Computed values

Nb6MoRh (space group Cmmm) by PET-MAD-S 1.6 (machine-learned potential) (remark: without LO-TO splitting) => highest zone-center phonon 213 cm-1
orthorhombic MoNi5 (space group Cmmm, #65), at 8 gigapascals by EAM (force field) (remark: without LO-TO splitting) => highest zone-center phonon 337 cm-1
monoclinic Pb4SSe2Te (space group P2/m, #10), (001)-plane biaxial strain: +0.8% by GFN1-xTB (tight binding) (remark: without LO-TO splitting) => highest zone-center phonon 223 cm-1
orthorhombic MgCd2Te3 (space group Cmc21, #36), lattice fixed to that of MgHg2Te3 by MACE-MPA-0 (machine-learned potential) (remark: without LO-TO splitting) => highest zone-center phonon 226 cm-1
orthorhombic YTeBr (space group Pmmn, #59) by HSE06+D3 (remark: without LO-TO splitting) => highest zone-center phonon 200 cm-1
Ti3SnC (space group Pm-3m) by PET-OMAD-S (machine-learned potential) (remark: without LO-TO splitting) => highest zone-center phonon 649 cm-1
rhombohedral Mg2SnGeO6 (space group R3, #146) by r2SCAN meta-GGA (remark: without LO-TO splitting) => highest zone-center phonon 672 cm-1
orthorhombic GaAlNSb (space group Pmc21, #26) by PET-OMAD-S (machine-learned potential) (remark: without LO-TO splitting) => highest zone-center phonon 705 cm-1
rhombohedral Au2SnSb (space group R-3m, #166), (11-20)-plane biaxial strain: +0.75% by HSE06 hybrid DFT (remark: without LO-TO splitting) => highest zone-center phonon 118 cm-1
tetragonal PbSnSe2 (space group P4/mmm, #123) by HSE06 hybrid DFT (remark: without LO-TO splitting) => highest zone-center phonon 88 cm-1
trigonal BaTa2S6 (space group P-31m, #162) by BLYP (remark: without LO-TO splitting) => highest zone-center phonon 374 cm-1
rhombohedral CdSnAsSb (space group R3m, #160) by DFT (PBEsol) (remark: without LO-TO splitting) => highest zone-center phonon 221 cm-1
B20 CoSi, under uniaxial strain of +3% in the [111] direction by DFT (PBEsol) (remark: without LO-TO splitting) => highest zone-center phonon 434 cm-1 [observed: unstrained CoSi (B20 cubic, P213): highest zone-centre phonon 423.4 cm⁻¹ (single crystal, 40 K, inelastic neutron scattering)]
tetragonal Ca3Pt4Zn (space group I4/mmm, #139) by r2SCAN meta-GGA (remark: without LO-TO splitting) => highest zone-center phonon 268 cm-1
tetragonal Cs2AlF5 (space group P4/mmm, #123) by DFT (PBEsol) (remark: without LO-TO splitting) => highest zone-center phonon 612 cm-1
hexagonal SrAl2Bi2 (space group P63/mmc, #194) by r2SCAN meta-GGA (remark: without LO-TO splitting) => highest zone-center phonon 390 cm-1
orthorhombic Eu4AgAs (space group Cmmm, #65) by r²SCAN+D3(BJ) (remark: without LO-TO splitting) => highest zone-center phonon 126 cm-1
trigonal RbLiHgF6 (space group P312, #149), lattice fixed to that of KLiHgF6 by HSE06 hybrid DFT (remark: without LO-TO splitting) => highest zone-center phonon 476 cm-1
monoclinic CsRbK2Cd4As4 (space group C2/m, #12), +2.4% [001] uniaxial strain, lateral dimensions fixed by MACE-MPA-0 (machine-learned potential) (remark: without LO-TO splitting) => highest zone-center phonon 179 cm-1
monoclinic AlScN2 (space group C2/m, #12), (100)-plane biaxial strain: +1.5% by DFT (PBEsol) (remark: without LO-TO splitting) => highest zone-center phonon 738 cm-1
TiSnSe4 (space group C2/m), +2.4% biaxial strain in the (100) plane, other dimensions held by r²SCAN+D3(BJ) (remark: without LO-TO splitting) => highest zone-center phonon 268 cm-1
orthorhombic HfTiPd2W2 (space group Imm2, #44) by DFT (PBEsol) (remark: without LO-TO splitting) => highest zone-center phonon 298 cm-1
tetragonal MgHgZn2Se4 (space group P-4m2, #115) by HISS (remark: without LO-TO splitting) => highest zone-center phonon 325 cm-1
monoclinic BeMg3Te4 (space group Cm, #8), under uniaxial strain of -1% in the [010] direction by DFT (PBEsol) (remark: without LO-TO splitting) => highest zone-center phonon 438 cm-1